Calculated properties

[DFT (PBE)] Ga2AlPAs2 [Imm2], +1% biaxial strain in the (001) plane, other dimensions held: lowest zone-centre optic mode frequency (negative when imaginary) = 76.45 1/cm
[PBE+D3(BJ)] ordered Hf0.75Zr0.25S2 [C2/m], ε_biax = -1.5% in the (100) plane: computed energy gap = 0.7 eV
[DFT (PBEsol)] GeHfO4 [F-43m]: lowest zone-centre optic mode frequency (negative when imaginary) = -29.92 1/cm
[PBE+U] cubic perovskite potassium trifluoronickelate [Pm-3m], under uniaxial strain of +2.4% in the [110] direction, other dimensions fixed (remark: doubtful): conduction-band effective mass = 2.34 m₀
[DFT (PBE)] CsHgSe [Cmcm] (remark: doubtful: it includes the strain energy of another functional's geometry): formation energy per atom = -0.5 eV/atom
[GFN1-xTB (tight binding)] GaIn2As3 [P3m1], 17% unlike-species pairs, P3m1 ordering: volume per atom = 26 A^3/atom
[DFT (r2SCAN)] orthorhombic silver(I) sulfate, ε_biax = -3% in the (100) plane: computed lowest direct band-gap energy E_dir = 1.998 eV
[vdW-DF2] ZnGeN2 [R-3m]: C11 = 302.4 GPa, C12 = 91.95 GPa, C13 = 48.18 GPa, C33 = 325.4 GPa, C44 = -12.66 GPa
[PET-OMat-S (machine-learned potential)] CrTi2Si6 [C222]: volume per atom = 13 A^3/atom
[DFT (PBEsol)] ordered ZnSe0.5Te0.5 [P-4m2] (remark: doubtful): static dielectric constant = 11
[DFT (PBEsol)] Ag3CsO2 [P-3m1], ε_biax = +0.8% in the (0001) plane: volume per atom = 25 A^3/atom
[rSCAN] ellisite (Tl3AsS3) [R3m], at 4 GPa: volume per atom = 24 A^3/atom; vs measured: Tl3AsS3 (R3m) at ambient pressure: volume = 26.41 Å³/atom (diffraction)
[DFT (PBEsol)] Ti2SnHfO8 [P2]: computed energy gap = 3.1 eV
[MACE-MPA-0 (machine-learned potential)] Ga3PAs2 [P3m1], ε_[1-100] = -2%, uniaxial: volume per atom = 23 A^3/atom
[PET-OMAD-S (machine-learned potential)] c-boron monoarsenide: empirical Vickers hardness estimate = 16.26 GPa, polycrystalline longitudinal sound velocity = 7.289 km s⁻¹, v_t (polycrystal) = 4.543 km s⁻¹, θ_D^el = 623.8 K; vs measured: Knoop hardness = 19 GPa, Debye temperature = 800 K (zincblende)
[PBE+D3(BJ)] Sn2SSeTe2 [P3m1]: D(E) averaged from about 0.4 eV below to about 0.4 eV above E_F = 0.408 states/eV per atom
[mBJ] alpha-NaH2N [Fddd], ε_[001] = +4.5%, uniaxial: computed lowest direct band-gap energy E_dir = 5.188 eV
[DFT (PBEsol)] PbSi7C5Ge3 [Pm]: formation energy per atom = 0.3 eV/atom
[DFT (PBEsol)] gamma′-Fe4C: D(E) averaged from about 0.2 eV below to about 0.2 eV above E_F = 1.040 states/eV per atom, spin polarization P close to the Fermi level = -75.63 %, maximum atom-resolved spin moment = 2.974 μB
[DFT (PBEsol)] NbBGe2 [R3m]: D(E) averaged from about 0.2 eV below to about 0.2 eV above E_F = 0.327 states/eV per atom, Fermi-surface average of v_F = 6.594 10⁵ m/s
[DFT (r2SCAN)] Sc2YLaO6 [Cm], ε_[100] = +2.25%, uniaxial: computed lowest direct band-gap energy E_dir = 4.002 eV
[DFT-LDA] omega-phase titanium, ε_[11-20] = +0.5%, uniaxial: computed energy gap = 0.0 eV; vs measured: unstrained Ti (P63/mmc): band gap = 0 eV (a metal, no gap)
[DFT-LDA] Sn3SO6 [P2_1/m]: conduction-band effective mass = 0.81 m₀
[DFT (r2SCAN)] GaFe3O [Pm-3m]: total magnetic moment per atom = 1.3 μB per atom
[DFT-LDA] Li2Mg [Fd-3m], ε_biax = -1% in the (001) plane: lowest zone-centre optic mode frequency (negative when imaginary) = 94.84 1/cm
[DFT (PBEsol)] CsCl-type InPd, under 7.5 GPa pressure: D(E) averaged from about 0.2 eV below to about 0.2 eV above E_F = 0.320 states/eV per atom, Fermi-surface average of v_F = 11.11 10⁵ m/s, melting temperature = 1741 K; vs measured: InPd (Pm-3m) at ambient pressure: melting point = 1558 K
[DFT (PBE)] AlFeMnSb [P2_1], ε_[001] = +3%, uniaxial: volume per atom = 15 A^3/atom
[DFT (PBE)] Pb2CaCl6 [I4/mmm]: direction-averaged hole mass m_h (harmonic mean) = 2.246 m₀
[CHGNet 0.3.0 (machine-learned potential)] ordered Cd0.5Zn0.5O [Cm], ε_biax = +1.5% in the (001) plane: strain energy = 2.186 meV/atom, average in-plane stress (tensile positive) = 1.616 GPa
[DFT (r2SCAN)] CoNiSi4 [P4/mmm], -4.5% biaxial strain in the (001) plane: lowest zone-centre optic mode frequency (negative when imaginary) = 222.7 1/cm
[PBE+U] Gd3PtAu2In [Pnma]: total magnetic moment per atom = 3.1 μB per atom
[DFT (r2SCAN)] WPI, sheet, +1.5% biaxial strain in its plane: lowest zone-centre optic mode frequency (negative when imaginary) = 75.02 1/cm